* KLu2NbO6 in C2/m: DD-RSH-CAM calculated band gap 6.75 eV
* Ca2ZnO3 in P-3m1, No. 164: DD-RSH-CAM calculated band gap 6.28 eV
* Hf4C2AsSe in P-6m2: HSE12s+SOC calculated band gap 0.00 eV
* Zr2Pd2LiAg in Amm2: HISS calculated band gap 0.00 eV
* AgCd2GaSeS3 in Cm, No. 8: HSE06 calculated band gap 1.94 eV
* Pb3Sn2S2Se3 in R3m, No. 160: HSE06 calculated band gap 0.46 eV
* LaBN2 in R-3m, No. 166, -0.75% biaxial strain in the (10-10) plane: M08-HX calculated band gap 5.42 eV
* SrMg2N2 in P-3m1: HSE06 calculated band gap 2.92 eV
* lithium aluminum diselenide in R-3m, No. 166: AM05 calculated band gap 1.53 eV; vs expt.: LiAlSe2 (Pna21): band gap 3.6 eV (powder, optical band gap)
* tellurium(VI) oxide in R-3c, No. 167, at 2 GPa: TASK calculated band gap 2.50 eV; vs expt.: TeO3 (VF3-type rhombohedral (phase I, beta-TeO3), R-3c) at ambient pressure: band gap 3.25 eV (powder)
* Rh2CuTi3 in Cmmm, No. 65, on the lattice of Rh2CuAl3: PBEsol calculated band gap 0.00 eV
* SrPt4Ag in F-43m: HSE06 calculated band gap 0.00 eV
* KAlTe2 in C2, No. 5, on the lattice of KAlSe2: HSE06 calculated band gap 2.40 eV
* ordered Hf0.5Ti1.5SiC3 in P3m1, No. 156: DD-PBE0 calculated band gap 1.12 eV
* Heusler Co2MnGa in Fm-3m, +1% biaxial strain in the (111) plane: vdW-DF-cx calculated band gap 0.00 eV; vs expt.: unstrained Co2MnGa (L2_1 full Heusler, Fm-3m): band gap 0 eV (metallic, no gap)
* diarsenic triselenide in Pnma, No. 62: PBE0 (remark: doubtful: the k-mesh, or the interpolation on it, may be too coarse) calculated band gap 1.71 eV; vs expt.: As2Se3 (amorphous): optical gap 1.75 eV (approximate)
* Fe5Ru in C2/m: PBEsol+DMFT calculated band gap 0.00 eV
* magnesium orthogermanate in Fd-3m, No. 227: sX-LDA calculated band gap 4.98 eV; vs expt.: Mg2GeO4 (spinel, Fd-3m): optical gap 5.1 eV (film, spectroscopic ellipsometry)
* ordered Mg0.5Cd0.5Te0.5S0.5 in Pm, No. 6, +1.8% shear strain between [001] and [010]: PBEsol calculated band gap 1.06 eV
* tetragonal BaNi2P4: HSE06 calculated band gap 0.00 eV
* In2GaN3 in P-3m1, No. 164, at 5 GPa: HSE06 calculated band gap 1.70 eV
* FrCs4HBr4 in I4/m, No. 87, +3% uniaxial strain along [100], other dimensions held: PBEsol calculated band gap 2.79 eV
* Bi2SiO5 in Cmc21, -0.5% biaxial strain in the (100) plane: r²SCAN calculated band gap 3.37 eV
* carborundum in Imm2, No. 44, +0.75% biaxial strain in the (010) plane: GFN1-xTB (tight binding) calculated band gap 1.32 eV; vs expt.: unstrained SiC (6H): band gap 3.0 eV (approximate value)